Computed values

Crystal & Space group & System & Theory & Remark & Result & experiment \\
\hline
Ca2 Rh1 & Fm$\bar{3}$m & - & DFT-r2SCAN & - & elastic stiffness coefficient c$_{44}$ 7.68 GPa; ν$_{VRH}$ 0.335; longitudinal sound speed in the polycrystalline material 4.150 km s⁻¹; speed of sound (shear waves, polycrystal) 2.068 km s⁻¹; Debye temperature from elastic constants 229.6 K & - \\
Ag2 Cl6 Cs1 Y1 & R$\bar{3}$ & - & DFT-r2SCAN & - & CBM effective mass 0.52 mₑ & - \\
Bi2 O7 Te2 & C2/m & - & DFT-PBEsol & doubtful & CBM effective mass 0.67 mₑ & - \\
Hf3 N4 Ta1 & Pmm2 & uniaxially strained by +1.5% along [100] & DFT-HSE06 & - & computed bandgap energy 0.0 eV & - \\
Cu2 Ga1 In1 S2 Se2 & Fmm2 & uniaxially strained by -0.75% along [010] & DFT-PBEsol & without LO-TO splitting & ω$_{max}$(Γ) 325 cm^-1 & - \\
Mo3 Nb1 Ta1 W1 & Cmm2 & - & vdW-DF3-opt2 & - & DOS near E$_{F}$ (about ±0.2 eV) 0.536 states/eV per atom & - \\
F4 K2 Pt1 & P4/mmm & - & DFT-PBEsol & doubtful & hole effective mass m$_{h}$* harmonically averaged over directions 0.901 mₑ & - \\
Ga2 In1 N4 Sc1 & P2/m & uniaxially strained by +1% along [001] & PBEsol on HSE06 bands with spin–orbit coupling & - & μ$_{n}$ (directional avg., T = 300 K) 565.0 cm2/V·s; electron mobility along the stress direction at 300 K 645.2 cm2/V·s; μ$_{n}$ (⊥ stress, avg., 300 K) 524.9 cm2/V·s & - \\
YCoAl5 & P4/mmm & - & DFT-PBEsol & - & formation energy from the elements -0.5 eV per atom & - \\
Fe1 Te1 & Fm$\bar{3}$m & - & rVV10 & not the ground state & cell volume per atom 21 Å^3/atom & Fe1 Te1 (P63/mmc): volume 17.67 Å³/atom (diffraction) \\
Y2Si2O7 & Fd-3m & - & DFT-HSE06 & - & formation energy from the elements -3.2 eV per atom & - \\
C1 Ge1 Si1 Sn5 & Pm & - & optB88-vdW & - & DOS near E$_{F}$ (about ±0.4 eV) 0.267 states/eV per atom & - \\